At the GGA-PBEsol level, PdCoNi [I4mm] (constrained to the FeCoNi lattice) shows a magnetization M of 0.90 Bohr magnetons per atom.
According to GGA-PBE, LaBi2RuO6 [R3] has a magnetization M of 0.10 Bohr magnetons per atom.
At the r²SCAN level, Ba4VRuO8 [P4/mmm] shows a magnetization M of 0.00 Bohr magnetons per atom.
According to GGA-PBEsol, BaSrReSnO6 [P3m1] (constrained to the BaSrMnSnO6 lattice) has a magnetization M of 0.30 Bohr magnetons per atom.
At the AM05+U level, NiO [R-3m] (+1.5% biaxial strain in the (0001) plane) shows a magnetization M of 0.00 Bohr magnetons per atom.
At the GGA-PBEsol level, α-VSO5 (magnetic ordering: ferromagnetic) shows a magnetization M of 0.14 Bohr magnetons per atom.
At the LDA level, BaFe2ZrO6 [R3] shows a magnetization M of 0.00 Bohr magnetons per atom.
At the RPBE+U level, LaGd3O6 [P3m1] shows a magnetization M of 2.10 Bohr magnetons per atom.
At the LDA level, Ti2CoSi [F-43m] (-1% biaxial strain in the (001) plane) shows a magnetization M of 0.73 Bohr magnetons per atom.
According to GGA-PBE, monoclinic Cr3Te4 has a magnetization M of 1.43 Bohr magnetons per atom. When Cr3Te4 (C2/m) is measured, the saturation moment per atom is 0.986 μB (monoclinic).
At the GGA-PBE level, MnAlO3 [P-1] (-2.4% biaxial strain in the (001) plane) shows a magnetization M of 0.00 Bohr magnetons per atom.
At the GGA-PBE level, PrCu3C2 [P6/mmm] shows a magnetization M of 0.40 Bohr magnetons per atom.
According to r²SCAN, CoAgCu [P3m1] has a magnetization M of 0.00 Bohr magnetons per atom.
At the GGA-PBE level, NiSnP2O8 [C2/m] shows a magnetization M of 0.17 Bohr magnetons per atom.
According to r²SCAN, FeNiO2F2 [Pc] has a magnetization M of 0.00 Bohr magnetons per atom.
At the r²SCAN level, CaFeSi2O6 [C2/c] (uniaxially strained by -1.5% along [001]) shows a magnetization M of 0.40 Bohr magnetons per atom.
According to LDA, CdMnSeTe [R3m] (+2% strain along the [0001] axis, no transverse cell relaxation) (remark: not the ground state) has a magnetization M of 1.25 Bohr magnetons per atom.
According to AM05, TaMn3Zn4 [Cmmm] (+1.5% (100) biaxial strain) has a magnetization M of 1.00 Bohr magnetons per atom.
According to GGA-PBE, VWSe4 [Cmmm] has a magnetization M of 0.07 Bohr magnetons per atom.
At the PBE+U level, Li5Ag3CrO6 [P63cm] shows a magnetization M of 0.13 Bohr magnetons per atom.
At the GGA-PBE level, NbWV2O8 [P2/m] (uniaxially strained by +2% along [100]) shows a magnetization M of 0.34 Bohr magnetons per atom.
According to LDA, cubic BaFeO3 [Pm-3m] (spins ferromagnetic) has a magnetization M of 0.69 Bohr magnetons per atom. In the lab, BaFeO3 (cubic perovskite, Pm-3m) shows a saturation moment per atom of 0.7 μB (powder, in a saturating field, magnetisation).
According to GGA-PBEsol, Ni3Ta [I4/mmm] (on the lattice of Ni3Fe) has a magnetization M of 0.00 Bohr magnetons per atom.
At the GGA-PBE level, CrTaN2 [P4/mmm] (constrained to the TiTaN2 lattice) shows a magnetization M of 0.64 Bohr magnetons per atom.